Calculated properties

WVC2 (R3m) by DFT-r2SCAN → DOS within ~0.2 eV of E_F 0.582 states/eV per atom, avg. Fermi velocity v_F 4.027 10⁵ m/s, ħω_p (directional average) 4.963 eV, unscreened plasma energy in the basal plane 4.956 eV, bare c-axis plasma frequency ω_p,c 4.977 eV, direction-averaged ρλ 9.016 10⁻¹⁶ Ω m²
YGa2 (P6/mmm), at 2 GPa by vdW-DF-C09 → mean atomic volume 19.9 Å³ per atom; vs experiment: YGa2 (P6/mmm) at ambient pressure: volume 21.10 Å³/atom (diffraction)
B8PN7 (P3m1) by DFT-PBEsol → average lattice thermal conductivity at 300 K 225.6 W/m·K, lattice thermal conductivity κ_⊥ (normal to c) at 300 K 220.5 W/m·K, lattice thermal conductivity κ_L along c at 300 K 235.7 W/m·K, average lattice thermal conductivity of the isotopically pure crystal at 300 K 266.1 W/m·K
wurtzite BP (P63mc) by DFT-PBEsol → C13 28.21 GPa, C33 464.6 GPa, C44 133.7 GPa, Hill-averaged Poisson ratio 0.135, empirically estimated Vickers hardness 24.72 GPa, speed of sound (longitudinal, polycrystalline) 11.37 km/s; vs experiment: BP (F-43m): Poisson's ratio 0.19; BP (sphalerite, F-43m): Knoop hardness 3200 kgf/mm²